At the SCAN level, CsOs2O6 (space group Fd-3m) shows a spin moment at the Os site of 0.60 μB. At the BLYP level, osmium(IV) oxide (OsO₂) (space group P4₂/mnm, tetragonal) shows a spin moment at the Os site of 0.00 μB. According to rVV10, NaOsO3 (space group Pnma) has a spin moment at the Os site of 0.83 μB. Experimentally, NaOsO3 (Pnma) has an ordered moment of 1 μB (perovskite, for Os). According to vdW-DF2, C14 YOs2 (space group P63/mmc) has a spin moment at the Os site of 0.00 μB. According to revPBE+D3, hexagonal Laves phase LaOs₂ has a spin moment at the Os site of 0.00 μB.